Simulation summary

NbMo2 in P-3m1 was studied in SevenNet-0 (machine-learned potential), where its E_f equals -0.18 eV/atom.
stannite Cu2CdGeSe4 in I-42m was studied in HSE06, where its computed E_gap equals 0.96 eV. Measurements on it find a band gap of 1.2 eV (tetragonal stannite, single crystal, 300 K, optical absorption).
Within LDA, In2SbAs in P4/mmm (3 + 3 superlattice) is found to have an average DOS within approximately ±0.4 eV of the Fermi level of 0.532 states/eV per atom.
Cd2TeSSe4 in C2/m (1 + 1 superlattice) was studied in PBEsol, where its E_f equals -0.14 eV/atom.
Within rev-vdW-DF2, TaS2 in R-3m is found to have a cell volume per atom of 19.4 Å³ per atom. Experimentally, TaS2 (Fmm2) has a volume of 35.06 Å³/atom (diffraction).
Within HSE06, Nd2O3 in P-3m1 is found to have a maximum site-projected spin moment of 2.826 μB. When it is measured, the ordered moment is 1.87 μB (for Nd, give or take 0.1, at 0.28 K, by neutron diffraction, on a polycrystal).
Within MACE-MPA-0 (machine-learned potential), Pd3Pt3Cu4 in P2/c (2 + 2 superlattice) is found to have an E_f of -0.05 eV/atom.
Within PBEsol, Ni2B in I4/mcm is found to have an average DOS within approximately ±0.4 eV of the Fermi level of 0.648 states/eV per atom.